First-principles data

ZrSe2 in I41/amd; GFN1-xTB (tight binding); V/N: 25.9 Å^3/atom
Si2GeO6 in C222, orthorhombic, under 2.5 GPa; PBEsol+D3(BJ); V/N: 14.1 Å^3/atom
Ge2SiN4 in I-42d, tetragonal; PET-MAD-S 1.6 (machine-learned potential); V/N: 10.6 Å^3/atom
cubic LaAlO3 in Pm-3m, cubic, -4.5% [111] uniaxial strain; DFT-PBEsol; V/N: 10.5 Å^3/atom [expt.: unstrained LaAlO3 (Pm-3m): volume = 11.08 Å³/atom (diffraction)]
2H-LiNbS2, -2.4% [11-20] uniaxial strain; DFT-PBEsol; V/N: 15.2 Å^3/atom [expt.: unstrained LiNbS2 (P63/mmc): volume = 15.49 Å³/atom (diffraction)]
LaScSi2O7 in C2, monoclinic; DFT-PBE; V/N: 13.1 Å^3/atom
cobalt nickel silicide (CoNiSi4) in P4/mmm, tetragonal; AM05; V/N: 12.6 Å^3/atom
Na2SiO3 in Cmc21, orthorhombic, +1% isotropic strain within the (010) plane; DFT-PBEsol; V/N: 13.1 Å^3/atom [expt.: unstrained Na2SiO3 (Cmc21): volume = 12.58 Å³/atom (diffraction)]
strontium aluminum hafnium oxide (SrAl2HfO6) in R32, rhombohedral, under 12 GPa; PET-MAD-S 1.6 (machine-learned potential); V/N: 9.6 Å^3/atom
rubidium platinum germanide (Rb2PtGe2) in P-3m1, trigonal; DFT-PBE; V/N: 43.7 Å^3/atom
Ca3Cu7NiSn4 in P63mc; DFT-PBE; V/N: 18.6 Å^3/atom
mercury zinc telluride (HgZnTe2) in P3m1, trigonal; SevenNet-l3i5 (machine-learned potential); V/N: 33.2 Å^3/atom
cadmium mercury selenide (Cd3Hg2Se5) in I-4m2, tetragonal, -3.6% isotropic strain within the (110) plane; Stillinger-Weber (force field); V/N: 26.8 Å^3/atom
ZrPt2NiGe4 in Pm; DFT-r2SCAN; V/N: 17.0 Å^3/atom
Ga5As3Sb2 in R3m, rhombohedral; PET-OMat-S (machine-learned potential); V/N: 26.3 Å^3/atom
Ge4SSe2Te in Pmm2, orthorhombic; DFT-PBEsol; V/N: 22.4 Å^3/atom